Cu2Te2O5Br2 (P-4): calculated and measured properties

### Volume
| source | value | notes |
|---|---|---|
| DFT (r2SCAN) | 18.12 Å³/atom | calculated |
| r²SCAN+U | 18.15 Å³/atom | calculated |
| lab | 17.80 Å³/atom | diffraction |